crystal  symmetry  system  observed  theory  remark  CBM depth below vacuum [eV]
diamond cubic silicon(110)  Fd3̄m  slab thickness 9.7 Å, H-passivated  -  DFT (PBE)  -  3.65
MgZnSe2  -  (11-20) film, about 8 Å thick ({110} on the underlying cubic axes), with Te for the outermost Se  -  PW91  -  3.53
InGa2PSb2  I-4m2  (100) surface, 4.3 Å film  -  PBEsol+D3(BJ)  -  4.05
monoclinic I₈MgPb₃  P2/m  two-dimensional structure, 2 ML  -  PBE0@PBE  -  3.02
CdI2-type hafnium diselenide  -  two-dimensional structure, 2 ML  -  DFT (PBE)  -  5.02
Bi₂GeSb₂SnTe₈  -  two-dimensional structure  -  r2SCAN meta-GGA  doubtful  4.20
rhombohedral AsGa₅P₄(112̄0)  R3m  thickness t = 3.9 Å  -  PBE+D3  -  3.59
trigonal copper(I) iodide  P3m1  two-dimensional structure, 2 ML  CuI (F-43m): electron affinity 3 eV  DFT-LDA  -  2.94
hexagonal lutetium oxide(0001)  -  thickness t = 17.3 Å  Lu2O3 (Ia-3): electron affinity 2 eV  DFT (PBEsol)  -  2.92
tetragonal GaIn₂P₃(100)  I4̄m2  thickness t = 4.1 Å  -  PBE+D3  -  3.70
tetragonal FTeY(100)  P4/nmm  thickness t = 12.2 Å  -  PBE0@PBE  -  2.91
trigonal CdSe₂Zn(112̄0)  P3m1  thickness t = 8.4 Å  -  PBE+D3(BJ)  -  4.14
alpha-germanium monosulfide  -  two-dimensional structure, 4 ML  GeS (Pnma): electron affinity 4.11 eV (photoemission ionisation energy minus band gap)  DFT-LDA  -  3.79
zinc-blende cadmium telluride(110)  -  thickness t = 13.8 Å  CdTe (zinc blende, F-43m): electron affinity 4.28 eV (300 K)  HSE06@PBE  -  3.72
Ag4WO4  I4/mmm  (001) surface, 4.8 Å film  -  r2SCAN meta-GGA  -  3.72
HSn₂  -  two-dimensional structure  -  DFT (PBEsol)  -  4.14
2H-copper gallium oxide(112̄0)  P6₃/mmc  thickness t = 5.9 Å  -  PBE+D3(BJ)  -  4.11
orthorhombic ytterbium dihydride(001)  Pnma  thickness t = 9.8 Å  -  DFT (PBEsol)  4f levels left out  1.82
rhombohedral GaHgO₄Sc(112̄0)  R3m  thickness t = 5.0 Å  -  DFT (PBE)  -  3.81
monoclinic copper germanium selenide(010)  Cc  thickness t = 11.9 Å  -  r2SCAN+D3(BJ)-ATM  -  4.59
cubic silver oxide(111)  Pn3̄m  thickness t = 5.4 Å  -  WC  -  4.67
monoclinic LiSbSe₂(010)  P2₁/m  thickness t = 8.6 Å  -  DFT (PBE)  -  4.53
zinc-blende indium phosphide(110)  -  thickness t = 10.5 Å  electron affinity 4.38 eV (single crystal, (110) face, photoelectric threshold minus gap)  HSE06@PBE  -  3.92
trigonal Cd₂SeTe(112̄0)  P3m1  thickness t = 8.9 Å  -  HSE06@PBE  -  3.80